Computed values

Calculations on V₃PdCu intermetallic in #107 (-1.5% biaxial strain parallel to (001)) with r2SCAN yield an electronic density of states near the Fermi level (within about 0.2 eV) of 0.859 states/eV per atom, a strain-induced change in total energy of 4.727 meV atom⁻¹ and an avg. in-plane stress (+ = tension) of -3.550 GPa.
Calculations on Rb₂BaCd₂Se₄ (rubidium barium cadmium selenide) in #12 with HSE06 yield a theoretical smallest direct gap of 2.262 eV.
With PBEsol, we obtain for HP-clinoenstatite MgSiO₃ a volume per atom of 10.1 Å³/atom. In experiments on MgSiO3 (Pbca), the volume is 10.41 Å³/atom (diffraction).
Calculations on Ta₅WRu₆ intermetallic in #71 with WC yield an electronic density of states near the Fermi level (within about 0.4 eV) of 0.547 states/eV per atom.